DFT results

PBEsol predicts that PuRuB4 (Cmmm) (remark: not the ground state) has a N(E) within ~0.4 eV of EF of 0.875 states/eV per atom, a spin polarization P close to the Fermi level of 69.31 % and a largest on-site spin moment of 4.116 μB.
PBEsol gives Be2Si2P3Sb (C2) a formation energy per atom of -0.2 eV per atom.
PET-MAD-S 1.6 (machine-learned potential) predicts that Ag2P2S7 (C2/m) has a formation energy per atom of 0.0 eV per atom.
rVV10 gives Cr3HfCN3 (P4/mmm) a net magnetic moment μ of 1.0 μB per atom.
PBEsol gives BaSrLaTaO6 (Cm) (under uniaxial strain of -1.5% in the [001] direction) a strain energy of 1.902 meV atom⁻¹ and a uniaxial stress (+ tensile, − compressive) of -2.529 GPa.
rev-vdW-DF2 gives Ge2Bi2S5 (P-3m1) (-1.2% biaxial strain parallel to (0001)) a median optical transition energy E_med of 2.625 eV, a strain energy of 2.415 meV atom⁻¹ and an average in-plane stress (tensile positive) of -1.300 GPa.
HSE06 predicts that Pt3Ni4Cu (I4/mmm) (external pressure of 10 GPa) has a net magnetic moment μ of 0.5 μB per atom.
HSE03 predicts that CrCo2PdN (P4/mmm) (+2.4% uniaxial strain along [001]) has a net magnetic moment μ of 1.5 μB per atom.
r2SCAN predicts that SnGeSeTe (R3m) (-2% biaxial strain in the (10-10) plane) has a volume per atom of 27 Å^3/atom.
r²SCAN+D3(BJ) gives HSbTe2 (C2/m) a mean radius of the first coordination shell around the tellurium site of 2.224 Å.
r2SCAN predicts that GaAlP2 (C2/m) has a G_VRH of 53.14 GPa, an isotropic Young's modulus in the Voigt–Reuss–Hill (VRH) scheme of 130.8 GPa, a VRH Poisson's ratio of 0.231, a HV (empirical estimate) of 8.024 GPa and a longitudinal wave speed cL in a polycrystal of 6.902 km s⁻¹.
HSE06 gives Ba2Sb3AsP2 (P1) a lattice parameter a of 5.210 Å, a unit cell dimension b of 7.408 Å, a lattice constant c of 7.487 Å, a calculated density of 5.221 g/cm³ and an average nearest-neighbor distance of 2.634 Å.
LDA gives LiAgGeN2 (P-4m2) (remark: doubtful: it includes the strain energy of another functional's geometry) a formation energy per atom of 0.0 eV per atom.
r2SCAN gives Ga4Al3As7 (R3) a volume per atom of 23 Å^3/atom.
MACE-MPA-0 (machine-learned potential) gives Sr4PdAu3 (Pmm2) (under uniaxial strain of -0.75% in the [001] direction) a strain energy of 0.222 meV atom⁻¹ and a uniaxial stress (+ tensile, − compressive) of -0.321 GPa.
HSE12 gives TiCu2Al (P4/mmm) a net magnetic moment μ of 0.3 μB per atom.
PET-MAD-S 1.6 (machine-learned potential) predicts that Mg7Bi2 (P-31m) has an elastic stiffness c44 of 16.28 GPa, a VRH Poisson's ratio of 0.334, a longitudinal wave speed cL in a polycrystal of 3.833 km s⁻¹, a polycrystalline transverse sound velocity of 1.912 km s⁻¹ and a θD from elastic constants of 220.2 K.
r2SCAN gives WMoRuCo5 (C2) a N(E) within ~0.4 eV of EF of 0.834 states/eV per atom and a relative energy E_rel (reference: Amm2 ordering) of -0.235 meV atom⁻¹.
PBEsol gives HfZrTi2Ni2Ru2 (P-4m2) a K0 of 187 GPa.
MS2 gives Sn5Se3Te2 (R-3m) (remark: doubtful: it includes the strain energy of another functional's geometry) a formation energy per atom of -0.3 eV per atom.
HSE06 gives Sr2SiPtO6 (I4/m) a volume per atom of 11 Å^3/atom.
PBEsol gives KRbU2O6 (Fm-3m) (+2% uniaxial strain along [111]) a volume per atom of 16 Å^3/atom.
MACE-MPA-0 (machine-learned potential) gives Ti2Si2O7 (C2/m) a volume per atom of 11 Å^3/atom.
CHGNet 0.3.0+D3(BJ) (machine-learned potential) predicts that C4H4N2O3 (P-1) (external pressure of 3 GPa) has a volume per atom of 8 Å^3/atom. In the lab, C4H4N2O3 (P-1) at ambient pressure shows a volume of 9.08 Å³/atom (150 K, diffraction).
HISS gives carbon dioxide-III (Cmce) (external pressure of 8 GPa) a calculated energy gap of 9.1 eV.
r2SCAN predicts that Au2CuTiTe4 (I-42m) has a N(E) within ~0.2 eV of EF of 0.696 states/eV per atom, a G_VRH of 4.97 GPa, an isotropic Young's modulus in the Voigt–Reuss–Hill (VRH) scheme of 14.50 GPa, an elastic stiffness c11 of 62.60 GPa, an elastic stiffness c12 of 60.15 GPa and an elastic stiffness c13 of 53.54 GPa.
PBEsol gives MnCo4Ge6 (I-42m) a net magnetic moment μ of 0.4 μB per atom.
HSE06 predicts that Sc2VNiO6 (P21/c) has a net magnetic moment μ of 0.3 μB per atom.
HSE06 gives SrCd3Al2 (P6/mmm) a volume per atom of 24 Å^3/atom.
PET-OMAD-S (machine-learned potential) predicts that Sr3PtAl2InSb2 (Amm2) has a lowest zone-centre optic mode frequency (negative when imaginary) of 54.43 cm^-1.
PBEsol gives Hf3PtS4Te4 (R3m) (using the Re3PtS4Te4 cell parameters) a calculated energy gap of 0.0 eV.
GLLB-SC gives AlSiO3 (P-31m) (+1% biaxial strain parallel to (0001)) (remark: doubtful: the result may have an error that comes from the set-up or the analysis) a calculated Eg (direct) of 8.418 eV.